Calculated properties

Within BLYP, PdCoB in Ima2 is found to have a volume per atom of 11.2 A^3/atom.
Within DFT (LDA), TaHfO4 in Cmmm is found to have a near-Fermi-level density of states (DOS, window half-width ≈ 0.2 eV) of 0.447 states/eV per atom.
Experiment gives unstrained Sn2Nb (Fddd) a volume of 22.19 Å³/atom (diffraction). Within PET-MAD-S 1.6 (machine-learned potential), Sn2Nb in Fddd (uniaxial strain ε = -0.5% along [010]) is found to have a volume per atom of 22.4 A^3/atom.
Al4B3P7 in Cm (+1% (001) biaxial strain, out-of-plane dimension fixed) was studied in PBE+D3 (remark: doubtful), where its electron effective mass equals 0.33 m0.